crystal, symmetry, system, theory, remark, result, experimental value
Cl6 Ho1 Na3, "P21/c, monoclinic", -, r2SCAN+rVV10, -, average volume per atom 24.0 Å³ per atom, "volume 25.39 Å³/atom (293 K, diffraction)"
(01-13)-oriented H2 La2 Rb1 S2 surface, "P-3m1, trigonal", -, DFT (r2SCAN), -, surface energy σ 0.56 J/m2, -
Au2 Ho2 Ni1 Sb2, "P-4m2, tetragonal", -, DFT-PBEsol, -, average volume per atom 21.5 Å³ per atom, -
ThOSe, P4/nmm, (001) surface, "PET-MAD, on structures that it relaxed and DFT didn't", "on (001), nearest to Se and Th", "H2O dissociation barrier starting from the gas-phase molecule, with energies and relaxed structures from a machine-learned interatomic potential 0.60 eV; activation energy for H2O* dissociation (ML potential energies and geometries) 1.44 eV; MLIP transition-state energy for H2O dissociation on MLIP-relaxed structures 0.60 eV; co-adsorption energy of neighbouring H2O fragments from a machine-learning interatomic potential at its own optimised geometries 0.43 eV", -
"H/OH-functionalized (111) diamond (H:OH = 2:1, ε = +1.2%)", -, -, LDA, counted from the hydrogen-terminated face, surface stress change -0.133 N/m, -
Cu2 La1 Ni2 Th1, "Imm2, orthorhombic", -, DFT (r2SCAN), -, crystallographic density Dx 8.84 g/cm^3; formation energy ΔEcp relative to the most competing phases 50 meV per atom; cohesive energy Ec 4.74 eV/atom; DOS at EF 0.72 per eV per atom, -
Ba1 Ca1 Si1, "Pnma, orthorhombic", -, DFT (r2SCAN), -, crystallographic density Dx 3.44 g/cm^3; formation energy ΔEcp relative to the most competing phases -39 meV per atom; cohesive energy Ec 3.46 eV/atom, -
"SnS:Li (N_Li = 10^18.75 cm⁻³, T_growth = 400 °C, anion share = 0.8)", -, -, HSE (33% exact exchange) defect energies in mass action, -, log10 hole carrier concentration (cm-3) 18.81; log10 of the compensating charge concentration in cm⁻³ 13.08; solute supersaturation Δμ -0.222 eV, -